Simulation summary

Calculations on SiC2F5 (P-1, triclinic) with r2SCAN yield a mass per unit volume of 2.09 g/cm³, an energy relative to the most stable decomposition products of 52 meV atom⁻¹ and an E_coh of 5.41 eV atom⁻¹.

With PBE, we obtain for spinel MnCr2S4 a magnetic moment per atom of 0.14 μB/atom. In experiments on it, the net moment is 0.176 μB/atom (roughly, in a non-collinear structure of the Yafet–Kittel type, at 1.8 K, by SQUID magnetometry, on a single crystal).

With r2SCAN+rVV10, we obtain for CaHfO2(OH)2 (P21/c) a magnetic moment per atom of 0.00 μB/atom.

Calculations on Li2MgO2 (P-3m1) (ion: Li, by: vacancy) with the learned potential PET-MAD (on structures that it relaxed and DFT didn't) yield a vacancy-mediated Li migration barrier (MLIP) of 0.28 eV.